DFT results

[HSE06] keutschite (AgCu₂AsS₄): electron effective mass = 0.20 m_e
[AM05] Pd₆GeSi₂ [P-6]: density of states within about 0.2 eV of the Fermi level = 0.208 states/eV per atom
[HSE06] BaAg₂Ge₃ [P6/mmm]: formation energy = -0.2 eV/atom
[PBEsol] InAl₃P₃Sb [P3m1], on the lattice of InAl3P3As (remark: without LO-TO splitting): highest zone-center phonon = 478 cm-1
[SOGGA] Cd₃HgSb₄As₄ [R3m]: volume = 24 Å³/atom
[SG4] Ag2SnF6 [P-31m]: calculated band gap = 1.0 eV
[LDA] MgHgZnS₃ [Pmm2]: electron effective mass = 0.13 m_e
[PET-OMat-S (machine-learned potential)] Co₄Pt [Immm]: volume = 12 Å³/atom
[HSE06] NbV₂B₆ [P6/mmm] (remark: doubtful: it includes the strain energy of another functional's geometry): formation energy = -0.8 eV/atom
[LDA] MgTe [Fm-3m]: volume = 25 Å³/atom [experimental value: MgTe (P63mc): volume = 33.00 Å³/atom (diffraction)]
[PBEsol] ZrNb₂Si₂C₅ [R3m]: density of states within about 0.2 eV of the Fermi level = 0.380 states/eV per atom
[PBEsol] SrYPt₂Zn₂ [P-3m1] (remark: without LO-TO splitting): highest zone-center phonon = 204 cm-1
[HSE06] NaLiBe₂Sb₂ [P-3m1], +2.4% uniaxial strain along [11-20]: calculated smallest direct gap = 2.030 eV, energy relative to the unstrained cell = 4.025 meV/atom, uniaxial stress, positive in tension = 2.607 GPa
[PET-OMat-S (machine-learned potential)] BaSb₂Bi [C2/m]: bulk modulus = 27 GPa
[r2SCAN] CsNaZnO₂ [C2/c]: electron effective mass = 0.34 m_e
[PET-OMat-S+D3(BJ) (machine-learned potential)] LaSb2O4Cl [P4/mmm]: volume = 17 Å³/atom